We ran PBEsol on cubic BiFeSrBaO6 (F-43m) (remark: not the ground state) and found that its largest spin moment on one atom is 2.511 μB. We ran SCAN on rhombohedral FeBi2ScO6 (R3) (uniaxial [0001] strain of +0.75%) (remark: not the ground state) and found that its largest spin moment on one atom is 4.100 μB. When trigonal GdYO3 (P3m1) (uniaxial [1-100] strain of -2%) is calculated with PBEsol, the largest spin moment on one atom is 6.774 μB, the energy relative to the unstrained cell is 1.798 meV/atom and the uniaxial stress, positive in tension is -2.052 GPa. When orthorhombic CoAg2Na3O4 (Pmn21) is calculated with r2SCAN, the largest spin moment on one atom is 2.900 μB. We ran r2SCAN on hexagonal erbium disilicide (P6/mmm) ((0001) in-plane biaxial strain of -3%, no out-of-plane cell relaxation) and found that its largest spin moment on one atom is 2.722 μB. We ran mBJ on NiO (R-3m) and found that its largest spin moment on one atom is 1.716 μB. Experimentally, it has an ordered moment of 2 μB (rhombohedral, for Ni, neutron diffraction). We ran r2SCAN on tetragonal BaMnAsBi (I4/mmm) and found that its largest spin moment on one atom is 4.051 μB. When hexagonal CoLa5Ge3 (P63/mcm) is calculated with PBE, the largest spin moment on one atom is 0.000 μB. We ran r2SCAN on orthorhombic V3AgF10 (Fdd2) and found that its largest spin moment on one atom is 1.920 μB. We ran r²SCAN+rVV10 on monoclinic nickel iodide (C2/m) (uniaxial [100] strain of -2.4%) and found that its largest spin moment on one atom is 1.436 μB. Experimentally, unstrained NiI2 (C2/m) has an ordered moment of 1.6 μB (for Ni, 4.2 K). When monoclinic Fe4Lu3YO12 (Pm) is calculated with PBE+U, the largest spin moment on one atom is 4.230 μB. When hexagonal strontium manganite (P63/mmc) is calculated with PBE, the largest spin moment on one atom is 2.439 μB. Experimentally, SrMnO3 (Pm-3m) has an ordered moment of 2.6 μB (for Mn, 77 K, neutron diffraction). When tetragonal NiCo2Si2 (P-4c2) is calculated with PBE, the largest spin moment on one atom is 0.450 μB. We ran WC on cubic perovskite lanthanum cobaltite (remark: doubtful) and found that its largest spin moment on one atom is 1.394 μB. We ran PBE on tetragonal chromium nitride (I4/mmm) (+2.4% equibiaxial strain in (001)) and found that its largest spin moment on one atom is 2.444 μB, its energy relative to the unstrained cell is 18.88 meV/atom and its mean in-plane stress, positive in tension is 13.77 GPa. As measured, unstrained CrN (phase not stated) has an ordered moment of 2.36 μB (for Cr, 4.2 K, low-temperature distorted phase, neutron diffraction). When monoclinic manganese(II) chloride (C2/m) is calculated with r2SCAN, the largest spin moment on one atom is 4.412 μB. When tetragonal NiAg3O3 (P42/mnm) is calculated with r2SCAN, the largest spin moment on one atom is 0.000 μB. When triclinic ordered Ba0.25Sr0.75CrO3 (P1) is calculated with r2SCAN, the largest spin moment on one atom is 2.000 μB. We ran PBEsol on tetragonal CoMnAs (P4/nmm) (+1% equibiaxial strain in (001)) and found that its largest spin moment on one atom is 2.974 μB, its energy relative to the unstrained cell is 2.078 meV/atom and its mean in-plane stress, positive in tension is 2.687 GPa. When triclinic V2HgP4O14 (P-1) ((010) in-plane biaxial strain of -3%, no out-of-plane cell relaxation) is calculated with mBJ, the largest spin moment on one atom is 1.781 μB. When double perovskite strontium copper tellurate ((001) in-plane biaxial strain of +2.4%, no out-of-plane cell relaxation) is calculated with r2SCAN, the largest spin moment on one atom is 0.674 μB, the energy relative to the unstrained cell is 13.63 meV/atom and the mean in-plane stress, positive in tension is 7.176 GPa. In experiments on unstrained Sr2CuTeO6 (I4/m), the ordered moment is 0.69 μB (for Cu, at 1.5 K, by neutron diffraction). We ran PBE on hexagonal Mn6LuGe6 (P6/mmm) and found that its largest spin moment on one atom is 2.090 μB. When it is measured, the ordered moment is 1.86 μB (for Mn, 300 K, neutron powder diffraction). When a sheet of cobalt chloride (uniaxially strained by +1.5% along a shortest lattice vector, transverse dimensions unchanged) is calculated with HSE03, the largest spin moment on one atom is 2.654 μB. When tetragonal CrLiNa2O3 (P42/mnm) is calculated with r2SCAN, the largest spin moment on one atom is 2.800 μB. When Li2ScCoF7 (Imma) is calculated with PBE+U, the largest spin moment on one atom is 2.780 μB. We ran PBEsol on orthorhombic NiCoF4 (Cmmm) (+3.6% shear deformation between [001] and [010]) and found that its largest spin moment on one atom is 2.544 μB. We ran LDA on tetragonal Co3SSe2 (P4/nmm) (in the Fe3SSe2 lattice) and found that its largest spin moment on one atom is 0.000 μB. When tetragonal GaTiLa2O6 (P4/mmm) (pressure: 20 GPa) is calculated with HSE06, the largest spin moment on one atom is 0.420 μB. When triclinic HFeO2 (P-1) (pressure: 2 GPa) is calculated with PBEsol+U, the largest spin moment on one atom is 4.203 μB. As measured, HFeO2 (Pnma) at ambient pressure has an ordered moment of 3.8 μB (powder, for Fe, quoted from Bocquet and Kennedy). When monoclinic CrNb2P (C2) is calculated with PBE, the largest spin moment on one atom is 1.020 μB. We ran PBE on cubic K2ReBr6 (Fm-3m) (+1% biaxial strain in the (111) plane) (remark: not the ground state) and found that its largest spin moment on one atom is 1.938 μB, its energy relative to the unstrained cell is 0.403 meV/atom and its mean in-plane stress, positive in tension is 0.190 GPa. When rhombohedral VBi2NiO6 (R3) is calculated with r2SCAN, the largest spin moment on one atom is 1.650 μB.